Q: What does Stillinger-Weber (force field) give for ordered Cd$_{0.5}$Hg$_{0.5}$S in P3m1, #156?
A: The atomic volume is 25.0 A^3/atom.

Q: What does GGA-PBEsol give for Al$_{4}$Co$_{2}$IrNi in Pmmm, #47 (-1.5% biaxial strain in the (001) plane)?
A: The atomic volume is 11.9 A^3/atom.

In experiments on unstrained O8Rb3Ta (I-42m), the volume is 16.76 Å³/atom (diffraction).
Q: What does PET-MAD-S 1.6 (machine-learned potential) give for O$_{8}$Rb$_{3}$Ta in I$\bar{4}$2m, #121 (+1.2% uniaxial strain along [100])?
A: The atomic volume is 16.8 A^3/atom.

Task: estimate the GGA-PBEsol result for Mn$_{6}$Sn$_{6}$Zr in P6/mmm, #191.
Answer: atomic volume 16.7 A^3/atom

Task: estimate the GGA-PBEsol result for CSiSn in Cm, #8.
Answer: atomic volume 16.6 A^3/atom

Q: What does GFN1-xTB (tight binding) give for WNbSSe3 in P3m1 (remark: doubtful: it relaxed to a cell whose proportions differ from the given one's by over 8%)?
A: The atomic volume is 17.8 A^3/atom.

When unstrained Bi2S3 (Pnma) is measured, the volume is 25.11 Å³/atom (diffraction).
Q: What does optB88-vdW give for Bi$_{2}$S$_{3}$ in R$\bar{3}$m, #166 (+1.5% biaxial strain in the (0001) plane)?
A: The atomic volume is 27.3 A^3/atom.

Task: estimate the rev-vdW-DF2 result for CuSe$_{4}$W in P2/m, #10.
Answer: atomic volume 21.0 A^3/atom

As measured, unstrained CuGa2 (P4/mmm) has a volume of 15.59 Å³/atom (diffraction).
Task: estimate the PBE+D3(BJ) result for theta-CuGa2 in P4/mmm (+4.5% biaxial strain in the (001) plane).
Answer: atomic volume 16.1 A^3/atom

Measurements on unstrained AsB (F-43m) find a volume of 13.63 Å³/atom (diffraction).
Task: estimate the r²SCAN+rVV10 result for AsB in P6$_{3}$/mmc, #194 (+0.5% biaxial strain in the (0001) plane).
Answer: atomic volume 18.6 A^3/atom

Q: What does revTPSS give for N$_{2}$SrTi in P4/nmm, #129?
A: The atomic volume is 14.6 A^3/atom.

Q: What does GGA-PBE give for Co$_{3}$Mo$_{3}$Ta$_{2}$ in Amm2, #38 (at 7.5 GPa)?
A: The atomic volume is 14.1 A^3/atom.